Calculated properties

Ca2O6ScTa (Fm-3m, cubic) | DFT (LDA) | cell volume per atom 12 Å3/atom
Cd4SnTe5 (R-3m, rhombohedral) | hybrid DFT (HSE06) | cell volume per atom 29 Å3/atom
rock-salt InTe | BEEF-vdW | cell volume per atom 32 Å3/atom; vs lab value: volume 29.22 Å³/atom (diffraction)
Ba2Ca2OSb2 (I4/mmm, tetragonal) | DFT-PBEsol | cell volume per atom 29 Å3/atom